Calculated properties

| Crystal | Symmetry | Case | Method | Remark | Result | experiment |
|---|---|---|---|---|---|---|
| wurtzite gallium(III) arsenide | P6_3mc | +2% biaxial strain in the (10-10) plane | GGA-PBEsol | doubtful: the gap is so narrow that the bands may be crossed or inverted | calculated energy gap 0.07 eV | unstrained GaAs (phase not stated): band gap = 1.43 eV (E0 gap) |
| palladium monosilicide | P2_13 | - | GGA-PBE | - | volume 14.6 Å^3/atom | PdSi (Pnma): volume = 14.51 Å³/atom (diffraction) |
| Cs2CoSe2O6 | C2/m | - | PBE+U | - | net spin moment 0.00 μB/atom | - |
| Zn2SiO4 | I-42d | -1.5% biaxial strain in the (001) plane | r²SCAN | - | calculated energy gap 3.45 eV | unstrained Zn2SiO4 (willemite, R-3): band gap = 5.4 eV |
| YInN2 (yttrium indium nitride) | I4_1/amd | - | MS2 | - | directionally averaged hole effective mass (harmonic mean) 0.624 mₑ | - |
| HgZnTe2 (mercury zinc telluride) | P3m1 | - | Stillinger-Weber (force field) | - | volume 30.9 Å^3/atom | - |
| Ga6O | R-3m | - | MACE-MPA-0 (machine-learned potential) | - | G_H 21.11 GPa; VRH Young's modulus 54.06 GPa; C11 82.50 GPa; C12 32.64 GPa; C13 22.08 GPa; C33 58.93 GPa | - |
| caesium hexachloroplatinate | Fm-3m | +1.5% uniaxial strain along [001] | r²SCAN | - | volume 30.9 Å^3/atom | unstrained Cs2PtCl6 (Fm-3m): volume = 29.41 Å³/atom (diffraction) |
| silicon carbide | Pmm2 | +3% biaxial strain in the (100) plane | GGA-PBEsol | - | lattice parameter a 2.758 Å; lattice constant b 10.29 Å; unit-cell parameter c 4.655 Å; calculated density 3.023 g/cm³; mean nearest-neighbour (NN) spacing 1.804 Å; shortest Si–neighbor distance in the first coordination shell 1.834 Å | unstrained SiC (phase not stated): density = 3.2 g/cm³ (fiber) |
| paratellurite (tellurium dioxide) | - | - | GGA-PBEsol | - | static dielectric constant 26.2 | static permittivity = 23.44 (single crystal) |
| HgZn7Te8 | Pm | - | r²SCAN | - | volume 29.4 Å^3/atom | - |
| CaP6 (calcium phosphide) | Pm-3m | - | HSE | - | calculated energy gap 0.00 eV | - |
| HgIn2Te4 | Aem2 | - | r²SCAN | - | calculated energy gap 0.78 eV | HgIn2Te4 (phase not stated): band gap = 0.86 eV (298 K) |
| InAlS3 (indium aluminum sulfide) | R3c | +2% biaxial strain in the (0001) plane | GGA-PBEsol | - | directionally averaged hole effective mass (harmonic mean) 0.692 mₑ | - |
| cubic tricesium hexafluoroaluminate | - | +1% uniaxial strain along [110] | PBE0@PBE | - | calculated smallest valence-to-conduction band gap at the same k-point 9.591 eV | - |
| TiW2NbCo8 | P3m1 | - | SevenNet-l3i5 (machine-learned potential) | - | G_H 76.24 GPa; VRH Young's modulus 206.6 GPa; C11 368.7 GPa; C12 178.9 GPa; C13 171.3 GPa; C33 359.6 GPa | - |
| ilmenite-type NaNbO3 | R-3 | - | GGA-PBEsol | - | volume 12.9 Å^3/atom | volume = 12.83 Å³/atom (diffraction) |
| NbWS2Te2 | P-6m2 | +5.4% shear strain between [11-20] and [1-100] | PBE+D3(BJ) | - | density of states within about 0.2 eV of the Fermi energy 0.606 states/eV per atom; total energy per atom referenced to zero strain 8.544 meV per atom; shear stress component 2.709 GPa | - |
| intermetallic NbVW2 | P2/m | - | WC | - | density of states within about 0.2 eV of the Fermi energy 0.801 states/eV per atom; mean Fermi velocity ⟨v_F⟩ 4.842 10⁵ m/s | - |
| MgMnGe2N4 | Cm | - | SevenNet-0 (machine-learned potential) | - | minimum optical phonon frequency ω_min at the Γ point (imaginary modes negative) -156.3 cm^-1 | - |
| Li2TaNbO6 | R-3 | -2% uniaxial strain along [1-100] | GGA-PBEsol | doubtful | m_e* 0.61 mₑ | - |
| boron nitride | F-43m | +3% biaxial strain in the (111) plane | GGA-PBEsol | without LO-TO splitting | highest Γ-point phonon frequency 1043 cm^-1 | unstrained BN (zinc blende, F-43m): highest zone-centre phonon = 1055 cm⁻¹ (UV Raman) |
| YSc2As3 | P4/mmm | - | r²SCAN | - | density of states within about 0.4 eV of the Fermi energy 0.097 states/eV per atom | - |
| CuTaS3 | Pnma | +1% biaxial strain in the (001) plane | r2SCAN0 | - | calculated smallest valence-to-conduction band gap at the same k-point 2.084 eV | CuTaS3 (Pnma): optical gap = 1.0 eV (roughly, at an unstated temperature, by diffuse reflectance, on a powder) |